Computed values

Within DFT (LDA), ZrNbO4 (space group P4/mmm, No. 123) is found to have a mean atomic volume of 10 Å3/atom.
ordered ZnS0.4Se0.6 (space group I-4m2, No. 119) was studied in WC, where its calculated band-gap energy equals 1.2 eV. Measurements on ZnS0.4Se0.6 (alloy, F-43m) find a band gap of 2.83 eV (film, optical transmittance).
NaY2ScS4 (space group C2/m) (+1.5% uniaxial strain along [010]) was studied in PET-MAD-S 1.6 (machine-learned potential), where its mean atomic volume equals 21 Å3/atom.
Within DFT (LDA), NbSbBr (space group P-6m2, No. 187) (-0.5% equibiaxial strain in (0001)) is found to have a density of states N(E) averaged over approximately EF ± 0.2 eV of 0.690 states/eV per atom.
Within MACE-MPA-0 (machine-learned potential), HfTaNbC3 (space group P3m1, No. 156) (remark: without LO-TO splitting) is found to have a highest phonon wavenumber at q = 0 (without LO–TO splitting) of 637 cm^-1.
Mg2ZrSiO6 (space group R3, No. 146) was studied in SevenNet-0 (machine-learned potential) (remark: without LO-TO splitting), where its highest phonon wavenumber at q = 0 (without LO–TO splitting) equals 681 cm^-1.
Within Stillinger-Weber (force field), Cd5ZnS6 (space group P3m1, No. 156) is found to have a mean atomic volume of 24 Å3/atom.
Mo6C5 (space group C2/m) was studied in WC, where its formation energy from the elements equals 0.0 eV atom⁻¹.
Within MACE-MPA-0 (machine-learned potential), BaCaHf2O6 (space group P4/mmm) is found to have a mean atomic volume of 14 Å3/atom.
Within DFT (LDA), ordered MgZr0.5Ti0.5O3 (space group P4/mmm, No. 123) (under a pressure of 5 GPa, starting symmetry P4/mmm) is found to have a mean atomic volume of 12 Å3/atom.
HfCo3B2 (space group P6/mmm, No. 191) was studied in DFT-PBE (remark: doubtful), where its density of states N(E) averaged over approximately EF ± 0.2 eV equals 0.413 states/eV per atom.
Nb2TiVO8 (space group Cm, No. 8) (+1.5% strain along [010], no Poisson relaxation) was studied in MACE-MPA-0 (machine-learned potential), where its energy difference ΔE with respect to the unstrained lattice equals 2.163 meV atom⁻¹ and its applied uniaxial stress (σ > 0 for tension) equals 3.356 GPa.
Within revPBE, alpha-NaAlO2 (space group R-3m) (remark: doubtful: it includes the strain energy of another functional's geometry) is found to have a formation energy from the elements of -2.4 eV atom⁻¹. In the lab, NaAlO2 (Pna21) shows a formation enthalpy of -1133.1 kJ/mol (298 K).
Within DFT-PBEsol, AlB2P2As (space group I-4m2, No. 119) is found to have a directionally averaged hole effective mass (harmonic mean) of 0.277 m_e, a Voigt–Reuss–Hill shear modulus of 87.98 GPa, a VRH-averaged elastic modulus E of 213.3 GPa, an elastic stiffness c11 of 253.6 GPa and an elastic stiffness c12 of 31.51 GPa.
ordered AlP0.25As0.75 (space group Amm2, No. 38) was studied in PBE+D3 (remark: doubtful: it includes the strain energy of another functional's geometry), where its energy relative to the ordered I-42m structure equals 3.106 meV atom⁻¹.
Within DFT-PBEsol, Pb2TiTaO6 (space group P4/mmm, No. 123) (12 GPa) is found to have a density of states N(E) averaged over approximately EF ± 0.2 eV of 0.259 states/eV per atom.
Ni5Pd3 (space group I4/mmm, No. 139) (-1% equibiaxial strain in (001)) was studied in DFT-PBEsol, where its density of states N(E) averaged over approximately EF ± 0.2 eV equals 1.678 states/eV per atom, its spin polarisation near the Fermi level equals -78.44 % and its largest on-site spin moment equals 0.815 Bohr magnetons.
RuCo2IrSi8 (space group Pmmm, No. 47) was studied in optB86b-vdW (remark: doubtful: it includes the strain energy of another functional's geometry), where its formation energy from the elements equals -0.4 eV atom⁻¹.
Within rigid-ion Morse (force field), ordered Ba0.5Sr0.5TiO3 (space group Cm, No. 8) (remark: doubtful) is found to have a mean atomic volume of 12 Å3/atom.
bismuth selenochloride (space group Pnma, No. 62) (4.5 GPa) was studied in DFT-PBE, where its calculated band-gap energy equals 1.0 eV.
Au3Se2 (space group P-42_1m, No. 113) was studied in PBE+SOC, where its density of states N(E) averaged over approximately EF ± 0.2 eV equals 0.667 states/eV per atom.
silver(II) oxide (space group P4_2/mmc, No. 131) was studied in DFT-PBE (remark: doubtful: it includes the strain energy of another functional's geometry), where its formation energy from the elements equals -0.1 eV atom⁻¹. Measurements on Ag2O2 (P21/c) find a formation enthalpy of -5.8 kcal/mol (298 K).
Within CHGNet 0.3.0 (machine-learned potential), cerium monosilicide (space group Pnma, No. 62) is found to have a mean atomic volume of 23 Å3/atom. In the lab, it shows a volume of 24.42 Å³/atom (diffraction).
Ir3Ni5Ge2Si6 (space group Pm, No. 6) was studied in DFT-PBEsol (remark: doubtful: it includes the strain energy of another functional's geometry), where its formation energy from the elements equals -0.5 eV atom⁻¹.
Within DFT-HSE06, Eu3CdO4 (space group Pm-3m) is found to have a calculated band-gap energy of 0.0 eV.
Within DFT-PBEsol, spinel Y2CdS4 (space group Fd-3m, No. 227) (1.5 GPa) is found to have a minimum optical phonon frequency ω_min at the Γ point (imaginary modes negative) of 48.80 cm^-1 and a signed birefringence (nε − nω) of 0.000.
ordered Si0.5Sn0.5 (space group R3m, No. 160) ([11-20] axis strained uniaxially by -2.25%) was studied in DFT-PBE, where its density of states N(E) averaged over approximately EF ± 0.2 eV equals 0.111 states/eV per atom, its energy difference ΔE with respect to the unstrained lattice equals 2.988 meV atom⁻¹ and its applied uniaxial stress (σ > 0 for tension) equals -1.707 GPa.
CrAl4B10 (space group P6/mmm) was studied in DFT-PBE, where its largest on-site spin moment equals 1.730 Bohr magnetons.
ordered InGa0.5Al0.5O3 (space group Cm, No. 8) was studied in PBE+D3(BJ), where its calculated direct band gap equals 1.804 eV.
Within PBE0, Hf2ZrGeO8 (space group C222) is found to have a calculated band-gap energy of 6.2 eV.
ordered Hf0.25Zr0.25Ti0.5O2 (space group Pm, No. 6) ([010] axis strained uniaxially by +1.5%) was studied in DFT-PBEsol, where its me* equals 1.28 m_e.
Within PET-OMat-S (machine-learned potential), ordered In0.5Ga0.5Sb0.5As0.5 (space group Pmm2, No. 25) is found to have a mean atomic volume of 30 Å3/atom.